{"formula": "Sr-Ag-Ga compound SrAg2Ga", "sg": "R-3m, #166", "xc": "r²SCAN", "theoretical energy band gap [eV]": 0.00}
{"formula": "PSc4Se3", "sg": "Pm-3m, #221", "case": "under biaxial strain of +1% in the (111) plane", "xc": "HSE03", "theoretical energy band gap [eV]": 0.00}
{"formula": "Co-Ni-Ga-Hg compound CoNiGaHg", "sg": "Pmmm, #47", "xc": "HSE", "theoretical energy band gap [eV]": 0.00}
{"formula": "F2O2Te", "sg": "Pmm2, #25", "case": "using the WO2F2 cell parameters", "xc": "HISS+SOC", "theoretical energy band gap [eV]": 2.06}
{"formula": "zinc-blende BP", "sg": "F-43m", "case": "-2.4% biaxial strain in the (111) plane", "xc": "GW (G0W0@PBE)", "theoretical energy band gap [eV]": 1.77, "experiment": "unstrained BP (F-43m): band gap 2.1 eV"}
{"formula": "chalcopyrite AgAlS2", "xc": "DD-r²SCANH", "theoretical energy band gap [eV]": 3.75, "experiment": "band gap 3.13 eV (chalcopyrite)"}
{"formula": "ordered Mg0.4Zn0.6Se0.8Te0.2", "sg": "R3m, #160", "xc": "vdW-DF-cx", "theoretical energy band gap [eV]": 0.55}
{"formula": "Al3AsInN2P", "sg": "Cm, #8", "xc": "r²SCAN", "theoretical energy band gap [eV]": 0.00}
{"formula": "InGa3As4", "sg": "Pm", "xc": "HSE", "theoretical energy band gap [eV]": 0.76, "experiment": "In0.25Ga0.75As (alloy, F-43m): band gap 1.18 eV (film, strained on GaAs, optical measurement)"}
{"formula": "C3Ca2N6Zn", "sg": "C2/m, #12", "case": "P = 16 GPa", "xc": "HISS+SOC", "theoretical energy band gap [eV]": 5.67}
{"formula": "radium strontium sulfide Ra3SrS4", "sg": "Cmmm, #65", "xc": "mBJ", "theoretical energy band gap [eV]": 3.47}
{"formula": "Mg-Pt-Cu compound Mg3Pt2Cu", "sg": "Cmmm, #65", "xc": "GGA-PBEsol", "theoretical energy band gap [eV]": 0.00}
{"formula": "barium chromium nickel arsenide BaCrNiAs2", "sg": "I-4m2, #119", "case": "P = 8 GPa", "xc": "HSE", "remark": "doubtful", "theoretical energy band gap [eV]": 0.00}
{"formula": "ordered Mg2.5Cd0.5Zn2Sn", "sg": "I4/mmm, #139", "case": "under biaxial strain of +0.8% in the (001) plane", "xc": "HSE", "theoretical energy band gap [eV]": 0.00}
{"formula": "scandium titanium carbide Sc2TiC2", "sg": "C2/c, #15", "xc": "GGA-PBEsol", "theoretical energy band gap [eV]": 0.00}
{"formula": "Zr2SnS6", "sg": "C2/m", "case": "on the lattice of Zr2TiS6", "xc": "rVV10", "theoretical energy band gap [eV]": 0.52}
{"formula": "magnesite (MgCO3)", "sg": "R-3c", "case": "-4.5% uniaxial strain along [1-100]", "xc": "LDA", "theoretical energy band gap [eV]": 4.80}
{"formula": "davemaoite (CaO3Si)", "sg": "Pm-3m, #221", "case": "under biaxial strain of +1.5% in the (110) plane", "xc": "B1WC", "theoretical energy band gap [eV]": 5.37}
{"formula": "HfSi2GeO8", "sg": "Cmm2", "xc": "HSE12", "theoretical energy band gap [eV]": 5.21}
{"formula": "3R-Se2W", "xc": "B1WC", "theoretical energy band gap [eV]": 1.71, "experiment": "Se2W (P63/mmc): band gap 1.2 eV (n-type)"}
{"formula": "zinc tin nitride ZnSnN2", "sg": "R-3m, #166", "xc": "HSE", "theoretical energy band gap [eV]": 1.97}
{"formula": "ScYAl2N4", "sg": "P2/m", "case": "on the lattice of ScInAl2N4", "xc": "AK13", "theoretical energy band gap [eV]": 1.19}
{"formula": "copper niobium oxide CuNb2O6", "sg": "P-1, #2", "xc": "GGA-PBEsol", "remark": "not the ground state", "theoretical energy band gap [eV]": 0.16, "experiment": "CuNb2O6 (phase not stated): band gap 1.9 eV (powder, p-type, solution combustion synthesis, calcined at 600 C)"}
{"formula": "Zn4SSe3", "sg": "Cm", "xc": "PBE0+SOC", "theoretical energy band gap [eV]": 3.00}
{"formula": "FPdS2", "sg": "C222_1, #20", "xc": "HSE", "theoretical energy band gap [eV]": 0.00}
{"formula": "Ga3NPSb", "sg": "P3m1", "case": "at 2 GPa", "xc": "HSEsol", "theoretical energy band gap [eV]": 0.00}
{"formula": "Al2In2NSb3", "sg": "Pmm2, #25", "xc": "LDA", "theoretical energy band gap [eV]": 0.00}
{"formula": "AlBN2", "sg": "Pm, #6", "case": "+2% uniaxial deformation along [100]", "xc": "RS-DDH", "theoretical energy band gap [eV]": 3.38}
{"formula": "MoBr3", "sg": "C2/m", "case": "on the lattice of MoCl3", "xc": "HSE", "theoretical energy band gap [eV]": 2.76}
{"formula": "RuGe2", "sg": "C2/m", "case": "at 15 GPa", "xc": "r²SCAN+SOC", "theoretical energy band gap [eV]": 0.00}
{"formula": "AsCaN4P", "sg": "Cc, #9", "xc": "DD-RSH-CAM", "theoretical energy band gap [eV]": 5.44}
{"formula": "BaO8P2Si", "sg": "C2/m, #12", "xc": "GW (G0W0@HSE06)", "theoretical energy band gap [eV]": 8.65}